DFT results

IrTe₂, (100) slab, around 10 angstroms thick, outermost tellurium swapped out for sulfur
functional: DFT (PBE)
DOS within ~0.2 eV of EF: 0.677 states/eV per atom

Zn2SiO4 (space group I-42d), (110) surface, 9.9 Å film
functional: DFT (PBEsol)
ionisation energy: 7.7 eV

TiSn3S7Se, Sb substituting for Sn (next to 5 S and 1 Se) in a sheet, 16.7% Sb
functional: DFT (PBE)
out-of-plane distance between the outermost atoms: 3.110 Å
mean dopant–neighbour distance over the 6 closest atoms: 2.606 Å
ΔA_atom/A_atom: 0.162 %

Pd4Te7S (space group R3)
functional: DFT (PBE)
E_form: -0.3 eV per atom

TaAl₁₂ (space group Im3̄)
functional: PET-OMat-S (machine-learned potential)
remark: without LO-TO splitting
top zone-centre optical mode: 336 cm⁻¹

HfO₂, (100) slab, film thickness ~9 Å
functional: revTPSS
electron affinity: 1.6 eV

TiFeCl₆ (space group R3), isolated sheet, 1-layer-thick film
functional: DFT (LDA)
cleavage energy: 0.3 J m-2

PdSe₂ (space group Pa3̄), (001) surface, 12.5 Å thick film
functional: RPBE
DOS within ~0.2 eV of EF: 0.452 states/eV per atom

SiTe₂ (space group P3̄m1), isolated sheet, 5-layer-thick film
functional: PBE+D3(BJ)
theoretical Eg: 0.0 eV

Ge₁₃Si (space group R3m), Ga_Ge defect (site 12 of 13), with 7.69% gallium
functional: DFT (LDA)
theoretical energy separation between the highest filled and lowest empty states: 0.000 eV

MgSc₂S₄ thiospinel
functional: mBJ
theoretical largest eigenvalue gap in the neighborhood of the Fermi level: 2.506 eV
theoretical energy separation between the highest filled and lowest empty states: 2.506 eV
observed: band gap = 3.0 eV (powder, 300 K, optical)

YNbO₄ (space group P2/c), (001) surface, 5.3 Å thick film
functional: DFT (PBEsol)
surface formation energy: 0.9 J m-2

Sn₂ZnO₃, isolated sheet
functional: DFT (PBE)
unit-cell edge length a: 3.872 Å
b: 11.48 Å
out-of-plane distance between the outermost atoms: 3.016 Å

PtNiGe₂ (space group P2₁/m), (010) surface, 5.4 Å thick film
functional: DFT (LDA)
DOS within ~0.2 eV of EF: 0.518 states/eV per atom

SrCoO₂ (space group P3₁21)
functional: DFT (LDA)
net magnetic moment μ: 0.7 Bohr magnetons per atom

WSiC₂ (space group P3m1), neutral Si_W defect (site 2 of 3), calculated in a cell of 48 atoms
functional: DFT (r2SCAN)
DOS within ~0.4 eV of EF: 0.324 states/eV per atom